DFT results

PET-MAD, by classical dynamics at 300 K run on Cu3Ti-type Cu₃Sn, temperature: 800 finished: linear thermal expansion at 300 K in dynamics under a universal potential = 22.2 10⁻⁶/K
r2SCAN meta-GGA run on monoclinic ordered Sc₃Se₀.₅S₁.₅ (P2₁/m) finished: bulk modulus = 87 GPa
r2SCAN+D4 run on Bi2OS2 (P4/nmm), (001) surface finished: ionization energy = 5.11 eV
r2SCAN+rVV10 run on orthorhombic AgZn₃InS₅ (C222₁), neutral silver vacancy defect, μ_Ag at the Ag-rich limit finished: formation energy = 0.84 eV
r2SCAN meta-GGA run on tetragonal La₂RhAl₄Ge₂ (I4/mmm), nonmagnetic calculation finished: bulk modulus = 87 GPa
r2SCAN meta-GGA run on orthorhombic TiSnO₄ (Cmmm) finished: computed band gap = 2.19 eV
r2SCAN meta-GGA run on HfRe2 (P63/mmc), (11-21) surface finished: surface energy = 3.26 J/m2
DFT (PBEsol) run on orthorhombic Hf₂CuN (Cmcm) finished: density = 12.79 g/cm³, energy above competing phases = 28 meV/atom, states at Fermi level = 0.35 per eV per atom
r2SCAN meta-GGA run on monoclinic ordered Ga₀.₂₅Al₀.₇₅N (001) (Pm) finished: semilocal electron affinity = 2.05 eV, semilocal ionisation energy = 6.21 eV
r2SCAN meta-GGA run on yavapaiite-type BaGe(PO₄)₂ (C2/m) finished: density = 4.24 g/cm³, energy above competing phases = -39 meV/atom, cohesive energy = 5.51 eV/atom
the study of adsorption in HSE06 (starting from r2SCAN+rVV10's structures) run on tetragonal Cs₂TcI₄Cl₂ (101) (I4/mmm) finished: adsorption energy of CO by HSE06 = -0.08 eV
r2SCAN meta-GGA run on Ti2Pd9Pb (P4/mmm) finished: density = 11.29 g/cm³, energy above competing phases = 0 meV/atom, cohesive energy = 4.64 eV/atom, states at Fermi level = 0.11 per eV per atom
r2SCAN meta-GGA run on monoclinic HfZrO (111) (P2₁/c) finished: work function = 3.11 eV
HSE06 hybrid DFT run on monoclinic AgTa₂Te₄ (C2/m), nonmagnetic calculation finished: formation energy = -0.41 eV/atom
r2SCAN meta-GGA run on triclinic Cu₇Mn₁₁O₂₄ (P1) finished: shear modulus = 58 GPa, Young's modulus = 156 GPa
r2SCAN+rVV10 run on monoclinic Hf₂Sb₃Te (Cm) finished: shear modulus = 51 GPa, Young's modulus = 128 GPa
r2SCAN+rVV10 run on tetragonal NaCuIn₂Te₄ (I4̄) finished: net magnetic moment = 0.00 μB/atom
r2SCAN meta-GGA run on Na2Al2Si3O10 (C2) finished: volume = 15.1 Å³/atom; vs measured: volume = 12.96 Å³/atom (diffraction)
r2SCAN+U run on Li3Cr3TiO8 (R-3m) finished: net magnetic moment = 0.00 μB/atom
HSE06 hybrid DFT run on orthorhombic ordered Ga₀.₅Al₀.₅N (Pna2₁) finished: formation energy = -1.03 eV/atom
r2SCAN meta-GGA run on NaBa3N (P63/mmc) finished: density = 3.39 g/cm³, energy above competing phases = -25 meV/atom, cohesive energy = 2.79 eV/atom, states at Fermi level = 0.60 per eV per atom
r2SCAN meta-GGA run on tetragonal CsTaN₂ (I4̄2d) finished: density = 6.66 g/cm³, energy above competing phases = -250 meV/atom, cohesive energy = 5.68 eV/atom
r2SCAN meta-GGA run on orthorhombic TbRhGe (201) (Pnma) finished: work function = 3.57 eV
G0W0 from r2SCAN run on orthorhombic Ho₃GaO₆ (Cmc2₁) (remark: 4f levels left out) finished: computed band gap by G0W0 = 5.97 eV
the study of a defect (r2SCAN, against HSE06's band edges, with one trapped carrier's self-interaction removed) run on tetragonal Y₃Si₆N₁₁ (P4bm), chlorine interstitial defect finished: defect's formation energy in mid-gap, under the growth that favours it = 2.98 eV, interstitial's formation energy in mid-gap, from its element = 0.54 eV
r2SCAN meta-GGA run on Sc3GeC (Pm-3m), (310) surface finished: surface energy = 1.66 J/m2
HSE06 hybrid DFT run on monoclinic Ba₈MnNb₇O₂₈ (Cm) finished: computed band gap = 3.57 eV
r2SCAN+rVV10 run on orthorhombic Y₆Cu₂Ag (Immm) finished: computed band gap = 0.00 eV
r2SCAN meta-GGA run on hexagonal LiYGe (P6̄2m) finished: bulk modulus = 64 GPa
r2SCAN+rVV10 run on 1T'-TaTe₂ finished: energy of the cheapest swap of two unlike atoms = 3.82 eV
r2SCAN meta-GGA run on α-NiS (P6₃/mmc) finished: bulk modulus = 113 GPa; vs measured: bulk modulus = 156 GPa (NiAs type, diamond-anvil powder XRD)
the study of doping limits (r2SCAN, against HSE06's band edges) run on Cu2BeGeS4 (I-4) finished: p-type doping limit above the valence-band top = 0.08 eV, n-type doping limit below the conduction-band bottom = 1.02 eV